First-principles data

With DFT (r2SCAN), we obtain for CsAlSi4Te10 in I-4 a volume of 46.5 A^3/atom.
With r2SCAN+rVV10, we obtain for Gd3Sc2Al3O12 garnet a volume of 11.9 A^3/atom.
With HSE06+D3, we obtain for LiCuMgGeS4 in No. 82 a volume of 19.1 A^3/atom.
Calculations on SrBe4SnO7 in No. 186 with r2SCAN+rVV10 yield a volume of 9.1 A^3/atom.
With DFT (r2SCAN), we obtain for Lu2Mg3O6 in No. 12 a volume of 11.8 A^3/atom.
With DFT (r2SCAN), we obtain for Ta2InC in No. 194 a volume of 15.5 A^3/atom.
Calculations on ilmenite magnesium metastannate with r2SCAN+rVV10 yield a volume of 11.2 A^3/atom.
Calculations on cadmium sulfide in No. 12 with r2SCAN+rVV10 yield a volume of 27.5 A^3/atom. Experiment gives CdS (F-43m) a volume of 24.81 Å³/atom (diffraction).
Calculations on Sr6HfO8 in No. 225 with DFT (r2SCAN) yield a volume of 17.3 A^3/atom.
With DFT (r2SCAN), we obtain for Pb2IrO6 in No. 136 a volume of 13.1 A^3/atom.
With r2SCAN+rVV10, we obtain for CsIn2Te4 in No. 12 a volume of 38.9 A^3/atom.
Calculations on GeSCl2 in No. 33 with hybrid DFT (HSE06) yield a volume of 39.1 A^3/atom.